DFT results

Calculations on La2GaSn (space group Amm2) with SevenNet-l3i5 (machine-learned potential) (remark: without LO-TO splitting) yield a highest-frequency Γ mode without LO–TO splitting of 136 cm⁻¹.
With LDA, we obtain for AlP (space group No. 136) (+3% biaxial strain in the (100) plane) a lowest zone-center optical phonon frequency (negative if imaginary) of 54.86 cm⁻¹.
Calculations on BaZrRhAl (space group F-43m) with HSE06 yield an enthalpy of formation of 0.0 eV/atom.
Calculations on Cu2Au2Ag (space group No. 15) (+1.5% biaxial strain in the (001) plane) with HSE03 yield a D(E) averaged from about 0.2 eV below to about 0.2 eV above E_F of 0.245 states/eV per atom, a strain energy per atom of 3.190 meV atom⁻¹ and a mean in-plane stress (negative in compression) of 2.196 GPa.
Calculations on ZrCu2Ni2Ga (space group No. 44) (+1% biaxial strain in the (001) plane, other dimensions held) with PBEsol yield a lowest zone-center optical phonon frequency (negative if imaginary) of 65.10 cm⁻¹.
Calculations on BeZnSnSiP4 (space group No. 82) with r2SCAN (remark: without LO-TO splitting) yield a highest-frequency Γ mode without LO–TO splitting of 531 cm⁻¹.
Calculations on BaAg2SeTe (space group No. 156) with PBEsol yield a theoretical E_gap of 0.4 eV.
With AM05, we obtain for Cu3AsSe2S2 (space group No. 35) a D(E) averaged from about 0.4 eV below to about 0.4 eV above E_F of 0.441 states/eV per atom.
With rVV10, we obtain for GeSbS3 (space group R3m) an enthalpy of formation of -0.3 eV/atom.
With r2SCAN+D3(BJ), we obtain for BaSnF6 (space group No. 67) an enthalpy of formation of -3.3 eV/atom.
Calculations on Ir2Rh2Cu (space group No. 8) with WC yield a D(E) averaged from about 0.4 eV below to about 0.4 eV above E_F of 1.080 states/eV per atom.
Calculations on Ag2SnS2Te (space group Cmc21) with HSE06 yield a harmonic mean of the directional hole effective masses of 0.296 mₑ.
With r2SCAN, we obtain for B2NP (space group No. 115) (-1% uniaxial strain along [001]) a theoretical smallest direct gap of 0.664 eV.
Calculations on HfNbCSi (space group Pmn21) with HSE12s yield a D(E) averaged from about 0.2 eV below to about 0.2 eV above E_F of 0.408 states/eV per atom.
Calculations on BaCuAlSi2 (space group I-4m2) (-0.8% uniaxial strain along [001]) with PBEsol yield a lowest zone-center optical phonon frequency (negative if imaginary) of 42.66 cm⁻¹.
Calculations on AlGaN2 (space group Pmc21) with LC-ωPBE yield a theoretical smallest direct gap of 9.839 eV.
With r2SCAN, we obtain for NiWO4 (space group P2/c) (+3% biaxial strain in the (100) plane) (remark: not the ground state) a largest single-site spin moment (m_max) of 1.688 μ_B, a strain energy per atom of 17.08 meV atom⁻¹ and a mean in-plane stress (negative in compression) of 8.504 GPa. In the lab, unstrained NiWO4 (P2/c) shows an ordered moment of 2.25 μB (single crystal, for Ni, single-crystal neutron diffraction).
Calculations on BaCd2F6 (space group No. 71) with OFR2 yield a theoretical E_gap of 3.6 eV.
Calculations on SrRu2S4O2 (space group C2) (+2% biaxial strain in the (001) plane) with PBEsol+DMFT yield a maximum long-time d-shell magnetic moment in the paramagnetic phase of 0.231 μ_B, a maximum short-time (τ = 0) d-shell moment of 1.659 μ_B and a mass enhancement m*/m of 1.187.
With r2SCAN, we obtain for Mg4ScAg (space group No. 123) an a-axis length of 3.310 angstrom, a lattice constant c of 11.63 angstrom, a density of 3.259 g/cm^3 and a mean nearest-neighbour distance of 2.988 angstrom.
With PET-OMAD-S+D3(BJ) (machine-learned potential), we obtain for CdHgS2 (space group P3m1) (3 + 3 superlattice) a V/N of 24 Å3/atom.
Calculations on InGa3As2Sb2 (space group No. 160) (-1.5% biaxial strain in the (11-20) plane) with PET-OMat-S (machine-learned potential) yield a V/N of 28 Å3/atom.
Calculations on Al5NAs2PSb (space group No. 8) with SevenNet-l3i5 (machine-learned potential) yield an enthalpy of formation of -0.4 eV/atom.
Calculations on MAX-phase Zr2InN (+1.5% biaxial strain in the (0001) plane) with OFR2 yield a D(E) averaged from about 0.2 eV below to about 0.2 eV above E_F of 0.431 states/eV per atom, a strain energy per atom of 5.580 meV atom⁻¹ and a mean in-plane stress (negative in compression) of 3.544 GPa.
With HSE06, we obtain for AgIn3 (space group No. 123) a mean magnitude of the group velocity on the Fermi surface of 10.87 10⁵ m/s.
With r2SCAN, we obtain for AcInSe2 (space group No. 166) a harmonic mean of the directional hole effective masses of 0.285 mₑ.
Calculations on ZrSeTe (space group No. 12) with r2SCAN+SOC yield a theoretical E_gap of 0.0 eV.
With rVV10, we obtain for SnMoS2Se2 (space group No. 187) an enthalpy of formation of -0.4 eV/atom.
Calculations on V2O (space group P-3m1) with PBEsol (remark: without LO-TO splitting) yield a highest-frequency Γ mode without LO–TO splitting of 500 cm⁻¹.
Calculations on SnZr3STe7 (space group No. 156) with HSE06 yield a D(E) averaged from about 0.4 eV below to about 0.4 eV above E_F of 0.169 states/eV per atom.
With HISS, we obtain for RuNiMgGa (space group No. 216) (on the lattice of RuNiZnGa) a D(E) averaged from about 0.2 eV below to about 0.2 eV above E_F of 0.248 states/eV per atom and a largest single-site spin moment (m_max) of 0.065 μ_B.
With r2SCAN, we obtain for In4GaNSb4 (space group R3m) a D(E) averaged from about 0.2 eV below to about 0.2 eV above E_F of 0.162 states/eV per atom.